DFT results

Li2O4PTl in I-42m, uniaxial [100] strain of -1% by TASK => computed minimum direct energy gap 5.330 eV
As2Te5 in Fdd2 by rev-vdW-DF2 => computed minimum direct energy gap 0.685 eV
As4B4InN in R3m by LDA => computed minimum direct energy gap 0.269 eV
rhombohedral KNbO3 in R3m, -2% biaxial strain in the (0001) plane by r2SCANh => computed minimum direct energy gap 4.243 eV
InGa3Sb4 in R3m by CAM-B3LYP => computed minimum direct energy gap 2.435 eV; vs expt.: Ga0.75In0.25Sb (alloy, F-43m): band gap 0.5 eV (polycrystal, 300 K, electrical and optical)
1T-S2Sn, -3% [1-100] uniaxial strain, lateral dimensions fixed by LDA => computed minimum direct energy gap 1.724 eV; vs expt.: unstrained S2Sn (CdI2 type (C6), P-3m1): smallest direct gap 2.88 eV (direct transition, optical absorption)
BaYCuSe3 in Cmcm by r2SCAN-L => computed minimum direct energy gap 1.385 eV
MgCd4O5 in I4/m by HSE06 => computed minimum direct energy gap 2.610 eV
In2P2Sr in R-3m by PBEsol => computed minimum direct energy gap 0.218 eV
BrLaO in P4/nmm, under 1 GPa by M06-2X => computed minimum direct energy gap 7.892 eV; vs expt.: BrLaO (P4/nmm) at ambient pressure: band gap 5.35 eV (powder, diffuse reflectance)
Ag3AlGa2O6 in C2/m, uniaxial [001] strain of -1% by GW (G0W0@PBEsol) => computed minimum direct energy gap 2.288 eV
Cd7HgSe8 in P3m1 by HSE06 => computed minimum direct energy gap 1.098 eV
Al2GaP3 in Imm2, biaxial ε∥ = +3%, (001) plane by HSE06 => computed minimum direct energy gap 2.661 eV
MgO, +2.25% [111] uniaxial strain, lateral dimensions fixed by r2SCAN => computed minimum direct energy gap 5.436 eV; vs expt.: unstrained MgO (Fm-3m): band gap 7.7 eV (direct, optical)
Al3AsInSb3 in R3m, in the InAl3PSb3 lattice by HSE06 => computed minimum direct energy gap 1.164 eV
BFSe in R3m by mTASK => computed minimum direct energy gap 5.303 eV
ZnO in P3m1, -1.2% biaxial strain in the (0001) plane by HSE06 => computed minimum direct energy gap 2.428 eV, strain-induced change in total energy 2.756 meV atom⁻¹, average in-plane normal stress (+ tensile, − compressive) -3.097 GPa; vs expt.: unstrained ZnO (P63mc): band gap 3.3 eV (298 K)
Pb3S5SeSn3 in Cm, biaxial ε∥ = +1.5%, (100) plane by HSE06 => computed minimum direct energy gap 1.355 eV, strain-induced change in total energy 1.923 meV atom⁻¹, average in-plane normal stress (+ tensile, − compressive) 0.708 GPa
InGa2P2Sb in Imm2 by LDA (remark: doubtful: the gap is so narrow that the bands may be crossed or inverted) => computed minimum direct energy gap 0.130 eV
CdGe2MgP4 in I-4 by LDA => computed minimum direct energy gap 1.368 eV
Ag2In2S3Se in C2, biaxial ε∥ = +1.5%, (001) plane by optB86b-vdW => computed minimum direct energy gap 0.268 eV
Al6BP7 in R3m by LC-ωPBE (remark: doubtful: the result may have an error that comes from the set-up or the analysis) => computed minimum direct energy gap 10.90 eV
BrCN in Pmmn by HSE06+D3 => computed minimum direct energy gap 6.519 eV
AlIn2N4Sc in R-3m by r2SCAN => computed minimum direct energy gap 2.270 eV